First-principles data

Formula	Symmetry	Functional	Remark	Result	observed
Al2MnO4 spinel	Fd-3m, no. 227	MS2	-	bulk modulus B 197 GPa	bulk modulus = 200 GPa (single crystal, Brillouin scattering)
Nb2CAs MAX phase	-	r2SCAN+D4	without LO-TO splitting	highest optical phonon frequency at Γ 604 cm⁻¹	-
Fe2VSn	Fm-3m	PBEsol	-	formation energy per atom -0.07 eV atom⁻¹	-
YCd4O10B3	Cm, no. 8	PBE+D3	-	calculated minimum direct energy gap 2.20 eV	-